Computed values

Calculations on Sc2Se (P-3m1) with r2SCAN+rVV10 yield a calculated density of 4.143 g/cm3, a mean nearest-neighbor separation of 2.815 Å, a unit-cell edge length a of 3.633 Å, a c lattice constant of 17.77 Å and an avg. 1NN shell distance (Sc site) of 2.925 Å. With r2SCAN+SOC, we obtain for La$_3$Cu$_2$Ga$_4$ (No. 12) a D(E) averaged from about 0.2 eV below to about 0.2 eV above E$_F$ of 0.565 states/eV per atom. Calculations on HfZrCoSi$_2$ (No. 12) with PBEsol yield a ΔE$_f$ of -0.96 eV per atom. Calculations on MgVO$_3$ (No. 63) (+2.4% biaxial strain in the (100) plane) with mBJ yield a highest spin moment of any atom of 0.925 μB. With SevenNet-l3i5 (machine-learned potential), we obtain for Ti2FeIr (P4/mmm) a ΔE$_f$ of -0.70 eV per atom. With r2SCAN+SOC, we obtain for Nb$_{10}$Sn$_7$ (No. 162) (on the lattice of Nb10Pb7) a D(E) averaged from about 0.4 eV below to about 0.4 eV above E$_F$ of 0.585 states/eV per atom. With PBEsol, we obtain for SbInF6 (R-3) (remark: doubtful: it relaxed to a cell whose proportions differ from the given one's by over 8%) a directional harmonic mean hole mass ⟨1/m$_h$*⟩⁻¹ of 1.352 mₑ, an isotropic shear modulus μ (Hill approximation) of 13.19 GPa, an E$_{VRH}$ of 26.33 GPa, an elastic stiffness coefficient c$_{11}$ of 23.99 GPa and an elastic stiffness coefficient c$_{12}$ of -10.71 GPa. Calculations on KAlTe$_2$ (No. 84) (+3% biaxial strain in the (001) plane) with PBEsol yield an atomic volume of 48.5 Å3/atom. With PBEsol, we obtain for CaSO$_4$ (No. 88) (on the lattice of CaSeO4) a static dielectric constant of 19.9. In the lab, unstrained CaSO4 (Cmcm) shows a static permittivity of 5.6. Calculations on CsNa$_2$TaSe$_3$O (No. 8) with SevenNet-0+D3(BJ) (machine-learned potential) (remark: without LO-TO splitting) yield a top zone-centre optical mode of 783 cm^-1. With MACE-MPA-0 (machine-learned potential), we obtain for Mo$_2$N (No. 141) (+0.8% uniaxial strain along [110]) an atomic volume of 12.3 Å3/atom. When unstrained Mo2N (I41/amd) is measured, the volume is 11.76 Å³/atom (diffraction). With rVV10, we obtain for VBr$_3$ (No. 12) a net magnetic moment μ of 0.50 Bohr magnetons per atom.